First-principles data

rhombohedral TaTiSi2 [R-3m] by DFT (PBEsol) → mass per unit volume 7.283 g cm⁻³, average nearest-neighbor distance 2.522 angstrom, lattice parameter a 3.567 angstrom, cell length c 17.69 angstrom, mean bond length between the Si site and its 6 nearest neighbours 2.533 angstrom
NbC2 [P6/mmm] by DFT (r2SCAN) → mass per unit volume 7.135 g cm⁻³, average nearest-neighbor distance 2.030 angstrom, lattice parameter a 3.192 angstrom, cell length c 3.084 angstrom, mean bond length between the C site and its 3 nearest neighbours 1.843 angstrom
ZrCl2 [Fm-3m] by DFT (r2SCAN) → mass per unit volume 4.250 g cm⁻³, average nearest-neighbor distance 2.740 angstrom, lattice parameter a 6.328 angstrom, mean bond length between the Cl site and its 6 nearest neighbours 2.881 angstrom
AuGa2 [Fm-3m] by DFT (PBEsol) → mass per unit volume 9.915 g cm⁻³, average nearest-neighbor distance 2.635 angstrom, lattice parameter a 6.085 angstrom, mean bond length between the Au site and its 8 nearest neighbours 2.635 angstrom; vs measured: a = 6.08 Å (fluorite, 298 K)
NaCl-type scandium bismuthide by DFT (PBEsol) → mass per unit volume 8.039 g cm⁻³, average nearest-neighbor distance 2.971 angstrom, lattice parameter a 5.942 angstrom, mean bond length between the Bi site and its 6 nearest neighbours 2.971 angstrom; vs measured: a = 5.954 Å (NaCl type, X-ray diffraction)
rock-salt YAs [Fm-3m], -3% biaxial strain in the (001) plane by DFT (PBEsol) → mass per unit volume 6.044 g cm⁻³, average nearest-neighbor distance 2.788 angstrom, smallest first-neighbour distance of yttrium 2.788 angstrom, d_max from Y to its first coordination shell 2.895 angstrom, (001) out-of-plane strain 0.729 %; vs measured: unstrained YAs (Fm-3m): density 5.59 g/cm³ (298 K)
NaLiSe [F-43m] by DFT (PBEsol) → mass per unit volume 2.725 g cm⁻³, average nearest-neighbor distance 2.783 angstrom, average bond length from Li to its 4 closest atoms 2.783 angstrom, average bond length from Na to its 4 closest atoms 2.783 angstrom
TaMoCO [P3m1] by DFT (PBEsol) → mass per unit volume 11.82 g cm⁻³, average nearest-neighbor distance 2.164 angstrom, lattice parameter a 2.881 angstrom, cell length c 5.955 angstrom, mean bond length between the O site and its 6 nearest neighbours 2.297 angstrom
B1 magnesium selenide, -1.5% [110] uniaxial strain by DFT (PBEsol) → mass per unit volume 4.274 g cm⁻³, average nearest-neighbor distance 2.710 angstrom, smallest first-neighbour distance of selenium 2.710 angstrom, d_max from Se to its first coordination shell 2.733 angstrom, mean ε_trans 0.340 %; vs measured: unstrained MgSe (rock salt, Fm-3m): density 4.2 g/cm³
NaNSiO [R3m] by DFT (r2SCAN) → mass per unit volume 2.060 g cm⁻³, average nearest-neighbor distance 1.772 angstrom, lattice parameter a 3.624 angstrom, cell length c 17.23 angstrom, mean bond length between the Si site and its 2 nearest neighbours 1.559 angstrom
cubic AuLi3 [Fm-3m], +1.5% [001] uniaxial strain by DFT (r2SCAN) → mass per unit volume 5.900 g cm⁻³, average nearest-neighbor distance 2.710 angstrom, smallest first-neighbour distance of lithium 2.710 angstrom, d_max from Li to its first coordination shell 2.710 angstrom, mean ε_trans -0.687 %
tetragonal In2Ti [P4/mmm] by DFT (PBEsol) → mass per unit volume 6.461 g cm⁻³, average nearest-neighbor distance 2.867 angstrom, lattice parameter a 4.915 angstrom, cell length c 2.953 angstrom, mean bond length between the In site and its 5 nearest neighbours 2.884 angstrom
cubic WCr3 [Fm-3m] by DFT (PBEsol) → mass per unit volume 11.41 g cm⁻³, average nearest-neighbor distance 2.523 angstrom, lattice parameter a 5.826 angstrom, average bond length from Cr to its 8 closest atoms 2.523 angstrom, average bond length from W to its 8 closest atoms 2.523 angstrom
trigonal Cu2AgRh [P3m1] by DFT (PBEsol) → mass per unit volume 10.49 g cm⁻³, average nearest-neighbor distance 2.566 angstrom, lattice parameter a 2.668 angstrom, cell length c 8.677 angstrom, mean bond length between the Rh site and its 12 nearest neighbours 2.694 angstrom
cubic zinc telluride, -1.2% (001) biaxial strain by DFT (PBEsol) → mass per unit volume 5.807 g cm⁻³, average nearest-neighbor distance 2.617 angstrom, smallest first-neighbour distance of tellurium 2.617 angstrom, d_max from Te to its first coordination shell 2.617 angstrom, (001) out-of-plane strain 1.391 %; vs measured: unstrained ZnTe (cubic, F-43m): density 5.636 g/cm³ (single crystal, 298 K)
rhombohedral WVCP [R3m] by DFT (r2SCAN) → mass per unit volume 9.545 g cm⁻³, average nearest-neighbor distance 2.181 angstrom, lattice parameter a 3.102 angstrom, cell length c 17.40 angstrom, mean bond length between the P site and its 6 nearest neighbours 2.565 angstrom
cubic zinc oxide (ZnO) [F-43m], +1.2% [110] uniaxial strain by DFT (PBEsol) → mass per unit volume 5.720 g cm⁻³, average nearest-neighbor distance 1.972 angstrom, smallest first-neighbour distance of oxygen 1.972 angstrom, d_max from O to its first coordination shell 1.973 angstrom, mean ε_trans -0.460 %; vs measured: unstrained ZnO (zincite, P63mc): density 5.66 g/cm³ (293 K)
half-Heusler NbRuSb [F-43m] by DFT (PBEsol) → mass per unit volume 9.141 g cm⁻³, average nearest-neighbor distance 2.651 angstrom, lattice parameter a 6.122 angstrom, mean bond length between the Ru site and its 8 nearest neighbours 2.651 angstrom; vs measured: a = 6.137 Å (experimental value quoted from Evers et al.)
rhombohedral WVCO [R3m] by DFT (r2SCAN) → mass per unit volume 10.61 g cm⁻³, average nearest-neighbor distance 2.074 angstrom, lattice parameter a 3.088 angstrom, cell length c 14.94 angstrom, mean bond length between the O site and its 6 nearest neighbours 2.337 angstrom
HfWRuC [P-6m2] by DFT (r2SCAN) → mass per unit volume 14.32 g cm⁻³, average nearest-neighbor distance 2.314 angstrom, lattice parameter a 3.054 angstrom, cell length c 13.65 angstrom, mean bond length between the Ru site and its 12 nearest neighbours 2.906 angstrom
stumpflite (PtSb) by DFT (PBEsol) → mass per unit volume 12.79 g cm⁻³, average nearest-neighbor distance 2.749 angstrom, lattice parameter a 4.172 angstrom, cell length c 5.459 angstrom, mean bond length between the Pt site and its 8 nearest neighbours 2.759 angstrom; vs measured: a = 4.13, c = 5.483 Å (NiAs type)
tetragonal PbCaSe2 [P4/mmm] by DFT (PBEsol) → mass per unit volume 6.216 g cm⁻³, average nearest-neighbor distance 3.000 angstrom, average bond length from Ca to its 6 closest atoms 3.002 angstrom, average bond length from Pb to its 6 closest atoms 3.002 angstrom
tetragonal Cu2CaSi2 [I4/mmm] by DFT (PBEsol) → mass per unit volume 4.712 g cm⁻³, average nearest-neighbor distance 2.508 angstrom, lattice parameter a 4.007 angstrom, cell length c 9.803 angstrom, mean bond length between the Cu site and its 4 nearest neighbours 2.371 angstrom; vs measured: a = 4.04, c = 10 Å
InAlP2 [P-4m2] by DFT (PBEsol) → mass per unit volume 3.725 g cm⁻³, average nearest-neighbor distance 2.419 angstrom, lattice parameter a 4.005 angstrom, cell length c 5.664 angstrom, mean bond length between the In site and its 4 nearest neighbours 2.526 angstrom